Crystal, Symmetry, System, Theory, Result, experiment
chalcopyrite GaAgTe2, -, -2.25% uniaxial strain along [110], DFT (PBEsol), mean atomic volume 29.6 Å³/atom, unstrained GaAgTe2 (I-42d): volume 29.51 Å³/atom (diffraction)
Sn2SSe3, No. 164, -, DFT-LDA, calculated direct band gap 0.671 eV, -